Calculated properties

TiTaRe2 [Pmmm] by hybrid DFT (HSE06) → volume 15 Å³ per atom
chalcopyrite lithium gallium diselenide by PET-MAD-S 1.6 (machine-learned potential) → lowest optical phonon at the zone centre (negative if imaginary) 73.15 cm⁻¹, mean lattice thermal conductivity at 300 K 9.449 W/(m K), lattice thermal conductivity across the c axis at 300 K 8.330 W/(m K), lattice thermal conductivity along the c axis at 300 K 11.69 W/(m K), mean lattice thermal conductivity at 300 K with a single isotope of each element 9.793 W/(m K)
Fe3PdC [Pm-3m] by hybrid DFT (HSE06) → volume 12 Å³ per atom
ScAg2InO4 [P-3m1] by DFT (r2SCAN) (remark: without LO-TO splitting) → highest zone-center phonon 663 cm⁻¹
PbMoSe4 [I41/a] by DFT (r2SCAN) → lowest optical phonon at the zone centre (negative if imaginary) 20.82 cm⁻¹
MoRuNi2 [C2/m] by DFT-PBEsol → density of states within about 0.4 eV of the Fermi level 0.957 states/eV per atom, highest zone-centre vibration of the computed cell 256.6 cm⁻¹
calcium monoaluminate [P2_1/m], +1.6% equibiaxial strain in (001) by hybrid DFT (HSE06) → volume 11 Å³ per atom; vs measured: unstrained CaAl2O4 (P21/c): volume 12.73 Å³/atom (diffraction)
In2GaAl2N5 [R3m] by SevenNet-0 (machine-learned potential) → volume 13 Å³ per atom
aluminium monotelluride [I4/mcm] by DFT (LDA) → highest zone-centre vibration of the computed cell 336.1 cm⁻¹
HfZrMoAu [P4mm], in the HfZrMoRh lattice by DFT-PBEsol → density of states within about 0.2 eV of the Fermi level 0.742 states/eV per atom, mean Fermi velocity 4.306 10⁵ m/s, Drude plasma energy (mean over directions) 5.054 eV, Drude plasma energy (in the basal plane) 4.959 eV, Drude plasma energy (along c) 5.239 eV, resistivity times mean free path, ρλ (mean over directions) 9.954 10⁻¹⁶ Ω m²
V2Fe [P-3m1], at 2.5 GPa by DFT-PBEsol (remark: without LO-TO splitting) → highest zone-center phonon 322 cm⁻¹
SnSe [P3m1] by r2SCAN+rVV10 → formation energy -0.4 eV per atom; vs measured: SnSe (Pnma): formation enthalpy -94.1 kJ/mol (298 K)
HfZrN2O [I4mm], +1% uniaxial strain along [110] by DFT (r2SCAN) → volume 18 Å³ per atom
BeZn4S3Te2 [R3m], -1% equibiaxial strain in (10-10) by DFT (r2SCAN) → volume 22 Å³ per atom
Ta2AlW6Ti3 [Imm2] by MACE-MPA-0 (machine-learned potential) → transverse speed of sound in a polycrystal 2.419 km/s, elastic Debye temperature 318.0 K
NaIn2GaBr4 [P2/m] by SCAN (remark: doubtful: it includes the strain energy of another functional's geometry) → formation energy -1.0 eV per atom
Pd3In [Pm-3m], (111) biaxial strain, ε∥ = +1.5%, ε⊥ = 0 by DFT-PBEsol → density of states within about 0.2 eV of the Fermi level 0.852 states/eV per atom, mean Fermi velocity 3.395 10⁵ m/s, energy relative to the unstrained cell 8.227 meV/atom, mean in-plane stress, positive in tension 5.354 GPa
ScSnTe [P4/nmm] by DFT-PBEsol → formation energy -0.8 eV per atom
gallium(III) arsenate [I4_1/amd] by r2SCAN+D4 (remark: doubtful: it includes the strain energy of another functional's geometry) → formation energy -1.5 eV per atom; vs measured: GaAsO4 (P3121): formation enthalpy -240.6 kcal/mol (298 K)
CrZnAl2 [I-4m2] by PET-OMat-S (machine-learned potential) → formation energy -0.1 eV per atom
LiCuS [P63/mmc] by DFT (r2SCAN) → volume 15 Å³ per atom
La2O3 [R-3] by DFT (r2SCAN) → volume 19 Å³ per atom; vs measured: La2O3 (Ia-3): volume 18.62 Å³/atom (diffraction)
CdMgSSe [P-4m2] by HISS+SOC → calculated smallest direct gap 3.060 eV
Ta2Si3C5 [P3m1], -0.75% uniaxial strain along [0001] by DFT-PBEsol → density of states within about 0.2 eV of the Fermi level 0.297 states/eV per atom, energy relative to the unstrained cell 0.692 meV/atom, uniaxial stress, positive in tension -2.653 GPa